In2Ga3P4Sb (Cm, monoclinic); r²SCAN; a-axis lattice constant 7.071 Å; lattice parameter b 4.084 Å; cell parameter along the c axis 16.88 Å
MgPt5P (P4/mmm, tetragonal), S atom occupying a P lattice site, 1 in every 4 substituted; r²SCAN; a-axis lattice constant 3.916 Å; cell parameter along the c axis 6.957 Å; average nearest-neighbor distance at the 8-coordinate dopant site 2.457 Å; relative change in volume per atom 0.307 %
Al4Si (I4/m, tetragonal); r²SCAN; a-axis lattice constant 6.242 Å; cell parameter along the c axis 3.954 Å; ρ 2.932 g/cm3; mean nearest-neighbor separation 2.784 Å; shortest interatomic distance 2.783 Å
Ca5Bi3 (P63/mcm, hexagonal), As atom occupying a Bi lattice site, 1 in every 12 substituted; r²SCAN; a-axis lattice constant 9.153 Å; cell parameter along the c axis 7.094 Å; average nearest-neighbor distance at the 11-coordinate dopant site 3.445 Å; relative change in volume per atom -1.496 %
BaSrCa2Pt (P4/mmm, tetragonal); r²SCAN; a-axis lattice constant 5.790 Å; cell parameter along the c axis 6.023 Å
RbKAuSb (P21/m, monoclinic); r²SCAN; a-axis lattice constant 6.367 Å; lattice parameter b 6.733 Å; cell parameter along the c axis 7.035 Å
Si3CGe2 (P3m1, trigonal); GGA-PBEsol; a-axis lattice constant 3.643 Å; cell parameter along the c axis 9.113 Å
Nb5Mo4Ru (P4/mmm, tetragonal); r²SCAN; a-axis lattice constant 3.207 Å; cell parameter along the c axis 16.07 Å; ρ 9.539 g/cm3; mean nearest-neighbor separation 2.773 Å; shortest interatomic distance 2.760 Å
CdI2-type CoBr2; r2SCAN+rVV10; a-axis lattice constant 3.720 Å; cell parameter along the c axis 6.087 Å; ρ 4.981 g/cm3; mean nearest-neighbor separation 2.578 Å; average layer-to-layer distance 6.087 Å [observed: a = 3.728 Å (CdI2 type), density 4.9 g/cm³]
Co2Pd3Ni4 (C2/m, monoclinic); GGA-PBEsol; a-axis lattice constant 10.81 Å; lattice parameter b 3.612 Å; cell parameter along the c axis 5.777 Å; ρ 10.38 g/cm3; mean nearest-neighbor separation 2.467 Å; conventional-cell β 107.6 degrees
Mg3Cd3STe5 (P3m1, trigonal), Hg atom occupying a Cd lattice site (next to 3 S and 1 Te), 1 in every 12 substituted; r²SCAN; a-axis lattice constant 4.527 Å; cell parameter along the c axis 22.17 Å; average nearest-neighbor distance at the 4-coordinate dopant site 2.752 Å; relative change in volume per atom 0.126 %
YCuS2 (Pnma, orthorhombic), As atom occupying a S lattice site (4-fold site), 1 in every 16 substituted; r²SCAN; a-axis lattice constant 13.58 Å; lattice parameter b 3.941 Å; cell parameter along the c axis 6.243 Å; average nearest-neighbor distance at the doped site 2.351 Å; relative change in volume per atom 0.865 %
ZrMoSi (Fmmm); r²SCAN; a-axis lattice constant 5.356 Å; lattice parameter b 5.359 Å; cell parameter along the c axis 14.37 Å; ρ 6.934 g/cm3; mean nearest-neighbor separation 2.696 Å; mean separation ⟨d⟩ between molybdenum and its 8 closest neighbors 2.674 Å
ordered AlP0.5As0.5 (R3, rhombohedral), Ge atom occupying a P lattice site (site 1 of 2), 1 in every 8 substituted; r²SCAN; a-axis lattice constant 9.692 Å; cell parameter along the c axis 11.91 Å; average nearest-neighbor distance at the 4-coordinate dopant site 2.507 Å; relative change in volume per atom 0.583 %
B2 MnPd, Mo atom occupying a Mn lattice site, 1 in every 16 substituted; r²SCAN (remark: not the ground state; doubtful); a-axis lattice constant 3.117 Å; average nearest-neighbor distance at the 8-coordinate dopant site 2.738 Å; relative change in volume per atom 0.542 %
Sr2Ir4InGe3 (C222, orthorhombic); r²SCAN; a-axis lattice constant 6.069 Å; lattice parameter b 6.076 Å; cell parameter along the c axis 10.57 Å
IrB3 (P63/mmc, hexagonal), C atom occupying a B lattice site (6-fold site), 1 in every 54 substituted; r²SCAN; a-axis lattice constant 2.916 Å; cell parameter along the c axis 9.239 Å; average nearest-neighbor distance at the 6-coordinate dopant site 1.834 Å; relative change in volume per atom -0.267 %
Sc2Te3 (P-1, triclinic), Bi atom occupying a Te lattice site (4-fold site), 1 in every 18 substituted; GGA-PBEsol; a-axis lattice constant 4.039 Å; lattice parameter b 7.103 Å; cell parameter along the c axis 10.24 Å; average nearest-neighbor distance at the 4-coordinate dopant site 2.960 Å; relative change in volume per atom -0.142 %
Au7AgIn2Sn2 (C2/m, monoclinic), Bi atom occupying a Sn lattice site, 1 in every 4 substituted; r²SCAN; a-axis lattice constant 5.643 Å; lattice parameter b 5.646 Å; cell parameter along the c axis 17.29 Å; average nearest-neighbor distance at the 5-coordinate dopant site 2.860 Å; relative change in volume per atom 1.127 %
Ta3Mo (P4/nmm, tetragonal); r²SCAN; a-axis lattice constant 3.241 Å; cell parameter along the c axis 13.19 Å; ρ 15.32 g/cm3; mean nearest-neighbor separation 2.793 Å; shortest interatomic distance 2.775 Å
Lu2SiCl2 (C2/m, monoclinic); rev-vdW-DF2; a-axis lattice constant 6.749 Å; lattice parameter b 3.928 Å; cell parameter along the c axis 9.444 Å; ρ 6.127 g/cm3; mean nearest-neighbor separation 2.741 Å; mean separation ⟨d⟩ between silicon and its 6 closest neighbors 2.755 Å
HfZr2Co3 (P-3m1, trigonal); r²SCAN; a-axis lattice constant 4.519 Å; cell parameter along the c axis 11.08 Å
Ti3Mn8Al (P3m1, trigonal); r²SCAN; a-axis lattice constant 4.678 Å; cell parameter along the c axis 7.725 Å
Sr2Pd4PSb3 (P-4m2), Te substituting for P, 1 in 4; r²SCAN; a-axis lattice constant 4.649 Å; cell parameter along the c axis 10.47 Å; average nearest-neighbor distance at the 4-coordinate dopant site 2.823 Å; relative change in volume per atom 1.655 %
wurtzite-derived Zn2PN3; HSE; a-axis lattice constant 9.355 Å; lattice parameter b 5.460 Å; cell parameter along the c axis 4.924 Å [observed: a = 9.378, b = 5.477, c = 4.924 Å (powder X-ray diffraction, on the paper's own axes)]
CrB-type VB; r²SCAN; a-axis lattice constant 3.031 Å; lattice parameter b 8.004 Å; cell parameter along the c axis 2.957 Å; ρ 5.718 g/cm3; mean nearest-neighbor separation 2.005 Å; shortest interatomic distance 1.787 Å [observed: a = 3.062, b = 8.05, c = 2.973 Å (295 K, diffraction, on the paper's own axes), density 5.6 g/cm³]
Mg2AgGaTe4 (I-42m, tetragonal), Sn atom occupying a Ga lattice site, 1 in every 4 substituted; r²SCAN; a-axis lattice constant 6.460 Å; cell parameter along the c axis 12.60 Å; average nearest-neighbor distance at the 4-coordinate dopant site 2.911 Å; relative change in volume per atom 2.016 %
BaBiLiSSe2 (Cmcm); r²SCAN; a-axis lattice constant 4.273 Å; lattice parameter b 13.99 Å; cell parameter along the c axis 10.61 Å; ρ 5.688 g/cm3; mean nearest-neighbor separation 2.696 Å; mean separation ⟨d⟩ between lithium and its 4 closest neighbors 2.539 Å
α-AgGaO2 (R-3m, rhombohedral), Mo atom occupying a Ga lattice site, 1 in every 7 substituted; r²SCAN; a-axis lattice constant 3.026 Å; cell parameter along the c axis 18.66 Å; average nearest-neighbor distance at the 6-coordinate dopant site 2.098 Å; relative change in volume per atom 2.508 %
Ca2Pt2Ge (Fdd2, orthorhombic); r²SCAN; a-axis lattice constant 9.797 Å; lattice parameter b 15.70 Å; cell parameter along the c axis 5.558 Å; ρ 8.440 g/cm3; mean nearest-neighbor separation 2.709 Å; shortest interatomic distance 2.497 Å
β-Ta2N, Ge atom occupying a Ta lattice site, 1 in every 18 substituted; r²SCAN; a-axis lattice constant 5.296 Å; cell parameter along the c axis 4.937 Å; average nearest-neighbor distance at the 3-coordinate dopant site 2.427 Å; relative change in volume per atom 0.493 %
Ti5VRh6 (Immm, orthorhombic); r²SCAN; a-axis lattice constant 4.157 Å; lattice parameter b 6.880 Å; cell parameter along the c axis 12.15 Å; ρ 8.673 g/cm3; mean nearest-neighbor separation 2.581 Å; shortest interatomic distance 2.555 Å